Calculated properties

[HSE06] Rb3OsS4 (I4/mmm) (remark: doubtful): calculated energy gap = 0.22 eV
[HSE06] RhVTi (No. 13): calculated energy gap = 0.00 eV
[HSE06] rock-salt TaC (No. 225), under uniaxial strain of +1.6% in the [110] direction, other dimensions fixed: calculated energy gap = 0.00 eV
[PBEsol+DMFT] Ca2RuO4 (I4/mmm): calculated energy gap = 0.00 eV
[HSE12] Cs2PoI6 (No. 225): calculated energy gap = 2.57 eV
[AM05] CdZnSe2 (Amm2): calculated energy gap = 0.00 eV; vs lab value: CdZnSe2 (alloy, F-43m): band gap 2.1 eV (experimental value quoted from Adachi's 2009 compilation)
[r2SCAN+D3(BJ)] PS (No. 12), at the lattice parameters of AsS: calculated energy gap = 0.00 eV
[r2SCAN+D3(BJ)] Ti2SiSbTe2 (No. 115): calculated energy gap = 0.00 eV
[TPSS] ZrSrTeO6 (No. 149): calculated energy gap = 2.87 eV
[r2SCAN] Na2PtC6N6 (P-31m): calculated energy gap = 5.90 eV
[GW (G0W0 from HSE06)] tellurantimony (Sb2Te3), +1.2% shear deformation between [11-20] and [1-100]: calculated energy gap = 0.37 eV; vs lab value: unstrained Sb2Te3 (rhombohedral tetradymite-type, R-3m): band gap 0.24 eV (300 K, tunnelling spectroscopy)
[DD-PBE0] Ti2HfGeO8 (No. 65): calculated energy gap = 3.34 eV